Calculated properties

With CHGNet 0.3.0 (machine-learned potential), we obtain for trigonal BaSi2 in P-3m1 a volume of 25.9 Å³/atom. In the lab, it shows a volume of 25.20 Å³/atom (diffraction).